At the HSE12+SOC level, tetragonal MgPt4PdSb (P4/mmm) shows a cell volume per atom of 16.7 Å³/atom. According to r2SCAN, InBPAs (P3m1) has a cell volume per atom of 19.4 Å³/atom. According to HSE06, MgSnO3 (P21/m) (-0.8% uniaxial strain along [010]) has a cell volume per atom of 13.0 Å³/atom. According to HSE06, tetragonal MgHgSi2P4 (I-4) has a cell volume per atom of 20.9 Å³/atom. According to HSE06, tetragonal SnHg2ZnS4 (I-42m) has a cell volume per atom of 25.9 Å³/atom. According to MACE-MPA-0 (machine-learned potential), V2AlC MAX phase (P63/mmc) (-1.5% biaxial strain in the (11-20) plane) has a cell volume per atom of 11.9 Å³/atom. According to r2SCAN+SOC, HfZnNiAl (P63mc) has a cell volume per atom of 15.1 Å³/atom. At the OFR2 level, tetragonal Mg3Zn2In (P4/mmm) shows a cell volume per atom of 18.7 Å³/atom. At the HISS level, orthorhombic Sc3Ni6Zn2In (Immm) shows a cell volume per atom of 14.0 Å³/atom. According to PET-MAD-S 1.6 (machine-learned potential), Cd3ZnSe4 (P-4m2) has a cell volume per atom of 27.2 Å³/atom. At the SCAN level, tetragonal Sr2Mg2SiGe (P4mm) ([110] axis strained uniaxially by -0.75%) shows a cell volume per atom of 25.7 Å³/atom. According to r2SCAN, monoclinic InGaAl2P2Sb2 (Pm) has a cell volume per atom of 25.9 Å³/atom. At the PBEsol level, Cr5Al (P4/mmm) (remark: doubtful) shows a cell volume per atom of 11.9 Å³/atom. At the PBE0 level, monoclinic Sr4ZnCdBi4 (Cm) ((001) in-plane biaxial strain of +1.2%) shows a cell volume per atom of 35.2 Å³/atom. At the r2SCAN level, trigonal InAl3B2Sb6 (P3m1) shows a cell volume per atom of 26.4 Å³/atom. At the PBEsol level, hexagonal ZnMoN2 (P63/mmc) ((0001) in-plane biaxial strain of -0.5%) shows a cell volume per atom of 9.6 Å³/atom. According to PBEsol, Fe5CoTe6 (R-3) (remark: doubtful) has a cell volume per atom of 17.2 Å³/atom. Measurements on Zr3GeO8 (I-42m) find a volume of 10.91 Å³/atom (diffraction). At the MS0 level, Zr3GeO8 (I-42m) shows a cell volume per atom of 11.0 Å³/atom. According to MS2, BaCa3Te4 (Pm-3m) has a cell volume per atom of 35.8 Å³/atom. Experimentally, In2Si2O7 (C2/m) has a volume of 11.89 Å³/atom (300 K, diffraction). At the HSE06 level, monoclinic In2Si2O7 (P21/c) shows a cell volume per atom of 11.9 Å³/atom. According to PBEsol, triclinic Ca2V2O7 (P-1) ([010] axis strained uniaxially by +1.5%) has a cell volume per atom of 13.2 Å³/atom. Experimentally, unstrained Ba3SrTa2O9 (P63/mmc) has a volume of 16.34 Å³/atom (diffraction). According to HSE06, trigonal Ba3SrTa2O9 (P-3m1) ((10-10) in-plane biaxial strain of -1.2%) has a cell volume per atom of 15.3 Å³/atom. At the PBEsol level, monoclinic Hg8S6TeSe (Pm) shows a cell volume per atom of 26.8 Å³/atom. According to LDA, TlOCl (Pmmn) has a cell volume per atom of 20.0 Å³/atom. At the PET-OMat-S (machine-learned potential) level, Sn5S2Se2Te (R3m) (-2.4% biaxial strain in the (10-10) plane) shows a cell volume per atom of 27.7 Å³/atom. According to BEEF-vdW, triclinic TaNbW2Mo8 (P-1) has a cell volume per atom of 16.3 Å³/atom. At the r2SCAN level, Ag2AuGaF6 (C2/m) shows a cell volume per atom of 14.0 Å³/atom. At the r2SCAN+rVV10 level, TiGe3O8 (P2/m) shows a cell volume per atom of 9.5 Å³/atom. At the r2SCAN level, tetragonal AgCo2Al3 (P4/mmm) shows a cell volume per atom of 12.9 Å³/atom. At the SevenNet-l3i5 (machine-learned potential) level, tetragonal ordered LiCl0.5Br0.5 (I-42d) shows a cell volume per atom of 23.4 Å³/atom. In the lab, Ag3RbS2 (C2/m) at ambient pressure shows a volume of 23.08 Å³/atom (diffraction). At the r2SCAN level, tetragonal Ag3RbS2 (P-4m2) (external pressure of 0.5 GPa) shows a cell volume per atom of 23.4 Å³/atom. According to r2SCAN, orthorhombic Mg3Sc6Hf2Ti (Cmmm) has a cell volume per atom of 23.0 Å³/atom.